r2SCAN+rVV10 run on orthorhombic CrAlS3 (space group #36) finished: maximum phonon frequency = 542 cm⁻¹, highest long-wavelength LO phonon frequency ωLO = 542 cm⁻¹, arithmetic mean of the phonon frequencies = 275 cm⁻¹, Debye temperature θD from the average phonon frequency = 528 K, widest phononic band gap = 36 cm⁻¹, phonon zero-point energy EZP = 51.2 meV per atom
r2SCAN meta-GGA run on orthorhombic Ni5Mn3 (space group #65) finished: maximum phonon frequency = 301 cm⁻¹, arithmetic mean of the phonon frequencies = 207 cm⁻¹, Debye temperature θD from the average phonon frequency = 397 K, widest phononic band gap = 0 cm⁻¹, phonon zero-point energy EZP = 38.5 meV per atom, specific heat at constant volume at 298 K = 0.399 J g⁻¹ K⁻¹
r2SCAN meta-GGA run on D019 PtCo3 (space group #194) finished: maximum phonon frequency = 278 cm⁻¹, arithmetic mean of the phonon frequencies = 190 cm⁻¹, Debye temperature θD from the average phonon frequency = 364 K, widest phononic band gap = 10 cm⁻¹, phonon zero-point energy EZP = 35.3 meV per atom, specific heat at constant volume at 298 K = 0.249 J g⁻¹ K⁻¹
r2SCAN+rVV10 run on hexagonal CrSeS (space group #186) finished: maximum phonon frequency = 414 cm⁻¹, arithmetic mean of the phonon frequencies = 232 cm⁻¹, Debye temperature θD from the average phonon frequency = 444 K, widest phononic band gap = 58 cm⁻¹, phonon zero-point energy EZP = 43.1 meV per atom, specific heat at constant volume at 298 K = 0.408 J g⁻¹ K⁻¹
r2SCAN meta-GGA run on monoclinic Nb2PdO6 (space group #15) finished: maximum phonon frequency = 917 cm⁻¹, highest long-wavelength LO phonon frequency ωLO = 916 cm⁻¹, arithmetic mean of the phonon frequencies = 367 cm⁻¹, Debye temperature θD from the average phonon frequency = 703 K, widest phononic band gap = 0 cm⁻¹, phonon zero-point energy EZP = 68.2 meV per atom
r2SCAN+rVV10 run on orthorhombic MgCs2Cl4 (space group #62) finished: maximum phonon frequency = 409 cm⁻¹, highest long-wavelength LO phonon frequency ωLO = 409 cm⁻¹, arithmetic mean of the phonon frequencies = 133 cm⁻¹, Debye temperature θD from the average phonon frequency = 254 K, widest phononic band gap = 109 cm⁻¹, phonon zero-point energy EZP = 24.6 meV per atom
r2SCAN+rVV10 run on rhombohedral Sr6N2Te3 (space group #167) finished: maximum phonon frequency = 463 cm⁻¹, highest long-wavelength LO phonon frequency ωLO = 463 cm⁻¹, arithmetic mean of the phonon frequencies = 151 cm⁻¹, Debye temperature θD from the average phonon frequency = 289 K, widest phononic band gap = 66 cm⁻¹, phonon zero-point energy EZP = 28.1 meV per atom
r2SCAN meta-GGA run on orthorhombic CrHfSi (space group #62) finished: maximum phonon frequency = 392 cm⁻¹, arithmetic mean of the phonon frequencies = 225 cm⁻¹, Debye temperature θD from the average phonon frequency = 432 K, widest phononic band gap = 48 cm⁻¹, phonon zero-point energy EZP = 41.9 meV per atom, specific heat at constant volume at 298 K = 0.258 J g⁻¹ K⁻¹
r2SCAN meta-GGA run on Pr3WO6Cl3 (space group P63/m) finished: maximum phonon frequency = 781 cm⁻¹, arithmetic mean of the phonon frequencies = 296 cm⁻¹, Debye temperature θD from the average phonon frequency = 567 K, widest phononic band gap = 95 cm⁻¹, phonon zero-point energy EZP = 55.0 meV per atom, specific heat at constant volume at 298 K = 0.329 J g⁻¹ K⁻¹
r2SCAN meta-GGA run on Ba2Si (space group Fm-3m) (remark: may be too low, without LO-TO splitting) finished: maximum phonon frequency = 209 cm⁻¹
r2SCAN meta-GGA run on Ag2S2O7 (space group P-1) finished: maximum phonon frequency = 1319 cm⁻¹, highest long-wavelength LO phonon frequency ωLO = 1319 cm⁻¹, arithmetic mean of the phonon frequencies = 447 cm⁻¹, Debye temperature θD from the average phonon frequency = 857 K, widest phononic band gap = 205 cm⁻¹, phonon zero-point energy EZP = 83.1 meV per atom
r2SCAN meta-GGA run on monoclinic AlGaLa2O6 (space group #12) finished: maximum phonon frequency = 745 cm⁻¹, arithmetic mean of the phonon frequencies = 343 cm⁻¹, Debye temperature θD from the average phonon frequency = 658 K, widest phononic band gap = 9 cm⁻¹, phonon zero-point energy EZP = 63.8 meV per atom, specific heat at constant volume at 298 K = 0.413 J g⁻¹ K⁻¹
r2SCAN+U run on trigonal AlFeTeO6 (space group #163) finished: maximum phonon frequency = 778 cm⁻¹, arithmetic mean of the phonon frequencies = 433 cm⁻¹, Debye temperature θD from the average phonon frequency = 831 K, widest phononic band gap = 20 cm⁻¹, phonon zero-point energy EZP = 80.5 meV per atom, specific heat at constant volume at 298 K = 0.508 J g⁻¹ K⁻¹
r2SCAN meta-GGA run on tetragonal TaTi4N4 (space group #87) finished: maximum phonon frequency = 628 cm⁻¹, arithmetic mean of the phonon frequencies = 378 cm⁻¹, Debye temperature θD from the average phonon frequency = 726 K, widest phononic band gap = 149 cm⁻¹, phonon zero-point energy EZP = 70.4 meV per atom, specific heat at constant volume at 298 K = 0.391 J g⁻¹ K⁻¹
r2SCAN+U+rVV10 run on alpha-VTeO4 finished: maximum phonon frequency = 1014 cm⁻¹, highest long-wavelength LO phonon frequency ωLO = 990 cm⁻¹, arithmetic mean of the phonon frequencies = 387 cm⁻¹, Debye temperature θD from the average phonon frequency = 743 K, widest phononic band gap = 80 cm⁻¹, phonon zero-point energy EZP = 72.0 meV per atom
r2SCAN+rVV10 run on orthorhombic CdTmCsTe3 (space group #63) finished: maximum phonon frequency = 177 cm⁻¹, highest long-wavelength LO phonon frequency ωLO = 177 cm⁻¹, arithmetic mean of the phonon frequencies = 89 cm⁻¹, Debye temperature θD from the average phonon frequency = 171 K, widest phononic band gap = 0 cm⁻¹, phonon zero-point energy EZP = 16.6 meV per atom
r2SCAN+rVV10 run on CaSO4·2H2O gypsum finished: maximum phonon frequency = 3689 cm⁻¹, highest long-wavelength LO phonon frequency ωLO = 3689 cm⁻¹, arithmetic mean of the phonon frequencies = 863 cm⁻¹, Debye temperature θD from the average phonon frequency = 1656 K, widest phononic band gap = 1795 cm⁻¹, phonon zero-point energy EZP = 160.5 meV per atom
r2SCAN+U run on trirutile Fe2LiF6 (space group #102) finished: maximum phonon frequency = 583 cm⁻¹, highest long-wavelength LO phonon frequency ωLO = 583 cm⁻¹, arithmetic mean of the phonon frequencies = 285 cm⁻¹, Debye temperature θD from the average phonon frequency = 547 K, widest phononic band gap = 0 cm⁻¹, phonon zero-point energy EZP = 53.0 meV per atom
r2SCAN meta-GGA run on cubic Al20V2La (space group #227) finished: maximum phonon frequency = 431 cm⁻¹, arithmetic mean of the phonon frequencies = 238 cm⁻¹, Debye temperature θD from the average phonon frequency = 456 K, widest phononic band gap = 14 cm⁻¹, phonon zero-point energy EZP = 44.2 meV per atom, specific heat at constant volume at 298 K = 0.652 J g⁻¹ K⁻¹ [experimental value: Debye temperature 430 K (CeCr2Al20-type cubic, powder, calorimetric, heat capacity)]
r2SCAN meta-GGA run on η-Sn4Au (space group #68) finished: maximum phonon frequency = 137 cm⁻¹, arithmetic mean of the phonon frequencies = 83 cm⁻¹, Debye temperature θD from the average phonon frequency = 158 K, widest phononic band gap = 0 cm⁻¹, phonon zero-point energy EZP = 15.4 meV per atom, specific heat at constant volume at 298 K = 0.183 J g⁻¹ K⁻¹
r2SCAN meta-GGA run on cubic GaYb (space group #221) finished: maximum phonon frequency = 148 cm⁻¹, arithmetic mean of the phonon frequencies = 98 cm⁻¹, Debye temperature θD from the average phonon frequency = 188 K, widest phononic band gap = 17 cm⁻¹, phonon zero-point energy EZP = 18.2 meV per atom, specific heat at constant volume at 298 K = 0.201 J g⁻¹ K⁻¹
r2SCAN meta-GGA run on trigonal ordered Mg0.125Cd0.875O (space group #156) finished: maximum phonon frequency = 543 cm⁻¹, highest long-wavelength LO phonon frequency ωLO = 532 cm⁻¹, arithmetic mean of the phonon frequencies = 273 cm⁻¹, Debye temperature θD from the average phonon frequency = 523 K, widest phononic band gap = 67 cm⁻¹, phonon zero-point energy EZP = 50.7 meV per atom
r2SCAN+U run on monoclinic NiCu2O4 (space group #15) finished: maximum phonon frequency = 699 cm⁻¹, highest long-wavelength LO phonon frequency ωLO = 699 cm⁻¹, arithmetic mean of the phonon frequencies = 375 cm⁻¹, Debye temperature θD from the average phonon frequency = 719 K, widest phononic band gap = 0 cm⁻¹, phonon zero-point energy EZP = 69.7 meV per atom
r2SCAN meta-GGA run on monoclinic Sn2BaO3 (space group #5) finished: maximum phonon frequency = 695 cm⁻¹, highest long-wavelength LO phonon frequency ωLO = 695 cm⁻¹, arithmetic mean of the phonon frequencies = 245 cm⁻¹, Debye temperature θD from the average phonon frequency = 470 K, widest phononic band gap = 63 cm⁻¹, phonon zero-point energy EZP = 45.6 meV per atom